DFT results

rock salt CrN [No. 225] was studied in GW (G0W0 from HSE06), where its calculated direct band gap equals 2.01 eV, its calculated band gap with SOC equals 1.51 eV, its quasi-particle pole strength at the valence band top equals 0.75 and its quasiparticle weight at the conduction band minimum equals 0.75.

Mg2PdH4 [No. 15] was studied in r²SCAN, where its formation energy equals -0.29 eV/atom.

The 237Np Mössbauer spectrum of Ag3NpI8 [R-3m] was studied in r2SCAN+rVV10, where its isomer shift (IS) at the Np site relative to NpAl2 equals 2 mm/s.

Within HSE, PmPdSbO6 [No. 163] (remark: 4f levels left out) is found to have a calculated band gap of 3.60 eV.

Within r²SCAN, Y4NiSe3 [Cmmm] is found to have an occupation n_4d per Y atom of 2.1, an yttrium 4d band centre (filled states only, Fermi level at zero) of -2.88 eV, an occupation n_3d per Ni atom of 8.9, a nickel 3d band centre (filled states only, Fermi level at zero) of -2.00 eV, an occupation n_4p per Se atom of 4.7 and a selenium 4p band centre (filled states only, Fermi level at zero) of -4.63 eV.

Within r²SCAN, Na6ZnSi2 [No. 12] is found to have an effective mass of holes in the b direction of 0.25 mₑ, a mh* at 3° from [101] of 0.91 mₑ and a mh* at 2° from [10−1] of 7.4 mₑ.

Within r²SCAN, SrCrO4 [No. 14] is found to have an electron effective mass along c of 7.4 mₑ, an electron effective mass along [010] of 9.5 mₑ and an electron effective mass perpendicular to the bc plane of 14 mₑ.

Fe5Co6Si [No. 71] was studied in r²SCAN, where its Vzz at the Si nucleus equals -0.19 ×10²¹ V/m² and its asymmetry parameter of the electric field gradient at Si equals 0.62.

Within r2SCAN+U shifted to the HSE06 gap, LiCo(SeO4)2 [No. 12] is found to have a long-wavelength limit of the optical refractive index n∞ of 1.95, a high-frequency dielectric constant ε∞ of 3.81, a refractive index n (λ = 589 nm) of 2.07, a birefringence in the long-wavelength limit of 0.042, a birefringence Δn at 589 nm of 0.087 and a direct-transition absorption onset at α = 1 × 10⁴ cm⁻¹ of 2.66 eV.

Within r2SCAN+rVV10, C10H8CoN2S2 [No. 15] is found to have a volume per atom of 11.8 Å³/atom. Experimentally, it has a volume of 13.15 Å³/atom (298 K, diffraction).

Within r²SCAN, TiNiIrZn [No. 119] is found to have a calculated band gap with SOC of 0.00 eV.

Within r²SCAN, Sc6As2PTe3 [No. 12] is found to have a formation energy of -1.53 eV/atom.